Q: What does r²SCAN give for C2GdW (space group Pnma)?
A: The volume is 13.3 Å³ per atom.

Task: estimate the GGA-PBE result for BaBeHP (space group P3m1).
Answer: volume 17.3 Å³ per atom

Task: estimate the r²SCAN result for CuF4Mg (space group P21/c).
Answer: volume 11.1 Å³ per atom

Q: What does r²SCAN give for silver orthomolybdate (space group Fd-3m)?
A: The volume is 14.3 Å³ per atom.
In experiments on Ag2MoO4 (Fd-3m), the volume is 14.45 Å³/atom (298 K, diffraction).

Task: estimate the r²SCAN result for CaF5NaV (space group C2/m).
Answer: volume 13.9 Å³ per atom

Task: estimate the GGA-PBE result for zinc manganese oxide (space group Imma).
Answer: volume 10.8 Å³ per atom
In experiments on ZnMn2O4 (I41/amd), the volume is 10.80 Å³/atom (diffraction).

Task: estimate the r2SCAN+rVV10 result for AgBr6NaRb2 (space group I4/m).
Answer: volume 31.9 Å³ per atom

Task: estimate the r2SCAN+rVV10 result for AgBiNa (space group P-6m2).
Answer: volume 24.5 Å³ per atom

Q: What does r2SCAN+U give for Zn3Fe3O8 (space group R-3m)?
A: The volume is 10.6 Å³ per atom.

Q: What does r²SCAN give for As2NaO8Pa (space group C2/m)?
A: The volume is 15.6 Å³ per atom.

Task: estimate the r²SCAN result for Ga3Ni12Sn (space group P4/mmm).
Answer: volume 11.4 Å³ per atom

Q: What does r2SCAN+U give for AgCrF6Ni (space group F-43m)?
A: The volume is 13.1 Å³ per atom.

Task: estimate the r2SCAN+rVV10 result for Cs2PdCl6 (space group Fm-3m).
Answer: volume 28.8 Å³ per atom

Task: estimate the r2SCAN+rVV10 result for CaEu2H6 (space group P-6).
Answer: volume 12.6 Å³ per atom

Q: What does r2SCAN+U give for CrFeMgO4 (space group Imma)?
A: The volume is 10.3 Å³ per atom.

Task: estimate the r²SCAN result for ZrRu2Zn (space group Fm-3m).
Answer: volume 15.3 Å³ per atom